DFT-PBEsol gives a (11-20) film of GaAlP2 (about 8 Å thick ({110} on the underlying cubic axes), with N for the outermost P) a calculated VBM–CBM gap of 0.17 eV.
DFT-PBEsol predicts that a (110) film of RuZr (about 11 Å thick, with Co for the outermost Ru) has a calculated VBM–CBM gap of 0.00 eV.
HSE06+D3(BJ) predicts that a (110)-oriented surface of cubic potassium borohydride (#216) (slab thickness = 9.5 Å) has a calculated VBM–CBM gap of 6.43 eV.
DFT (LDA) predicts that AgLiS (Cmcm) has a calculated VBM–CBM gap of 1.41 eV.
DFT (r2SCAN) predicts that a (110)-oriented surface of V2CN (#123) (slab thickness = 4.1 Å) has a calculated VBM–CBM gap of 0.00 eV.
PBE+D4 predicts that In4B2As3P3 (P1) has a calculated VBM–CBM gap of 0.20 eV.
HSE06@PBE predicts that PbSiC2 (#156) has a calculated VBM–CBM gap of 1.37 eV.
DFT-PBE gives intermetallic MoAg (#11) a calculated VBM–CBM gap of 0.00 eV.
DFT-PBE gives an ultrathin sheet of BiSbSe3 (#160) (N = 3 layers) a calculated VBM–CBM gap of 0.26 eV.
LAK predicts that Hf3NbN4 (Pm-3m) has a calculated VBM–CBM gap of 0.00 eV.
Experimentally, bulk PbO (phase not stated) has a band gap of 2.0 eV (indirect). HSE06@PBE gives an ultrathin sheet of PbO (lead(II) oxide) (#31) (number of layers: 1) a calculated VBM–CBM gap of 3.25 eV.
Measurements on bulk CuGaO2 (delafossite) find an optical gap of 3.6 eV (direct absorption edge). PBE+D3(BJ) gives a (11-20)-oriented surface of 2H-copper gallium oxide (#194) (slab thickness = 5.9 Å) a calculated VBM–CBM gap of 0.68 eV.
r²SCAN+D4 predicts that In6Se3Te2S (Cm) has a calculated VBM–CBM gap of 0.84 eV.
vdW-DF-C09 gives a (100)-oriented surface of zirconium titanium nitride (ZrTi5N6) (#12) (slab thickness = 6.4 Å) a calculated VBM–CBM gap of 0.00 eV.
Experiment gives GaTe (P63/mmc) a smallest direct gap of 1.45 eV (film, optical transmission). DFT-PBE gives an ultrathin sheet of β-gallium telluride (N = 3 layers) a calculated VBM–CBM gap of 0.62 eV.
Experimentally, Se0.5Te0.5 (alloy, P3121) has an optical gap of 0.75 eV (approximate, nominal composition, optical absorption). vdW-DF2 gives TeSe (P2) (remark: doubtful: the gap is so narrow that the bands may be crossed or inverted) a calculated VBM–CBM gap of 0.12 eV.
hybrid DFT (HSE06) predicts that tungsten molybdenum silicide (W2MoSi6) (#21) has a calculated VBM–CBM gap of 0.36 eV.
r²SCAN+SOC predicts that a (010) film of ScIn2AlN4 (about 8 Å thick (on the ordered crystal's own axes)) has a calculated VBM–CBM gap of 1.53 eV.
Experimentally, bulk LiTaO3 (R3c) has a band gap of 4.8 eV (powder, UV-vis diffuse reflectance). DFT-PBE gives a (11-20)-oriented surface of LiNbO3-type lithium tantalate (slab thickness = 7.7 Å) a calculated VBM–CBM gap of 3.14 eV.
PBE0@PBE predicts that a sheet of AlPN2 (C2/m) (1 layer) has a calculated VBM–CBM gap of 3.51 eV.
Measurements on bulk RbF (rock salt, Fm-3m) find a band gap of 10.3 eV (mostly low-temperature values). hybrid DFT (HSE06) gives a (001)-oriented surface of rocksalt rubidium fluoride (slab thickness = 11.5 Å) a calculated VBM–CBM gap of 6.49 eV.
DFT-PBE gives BaSrHf2O6 (I-42m) a calculated VBM–CBM gap of 3.96 eV.
Experimentally, C (Fd-3m) has a band gap of 5.45 eV (diamond, 298 K). DFT-PBEsol gives C (carbon) (#227) a calculated VBM–CBM gap of 4.03 eV.
DFT (r2SCAN) predicts that titanium niobium vanadium nitride (TiNbVN3) (#5) has a calculated VBM–CBM gap of 0.00 eV.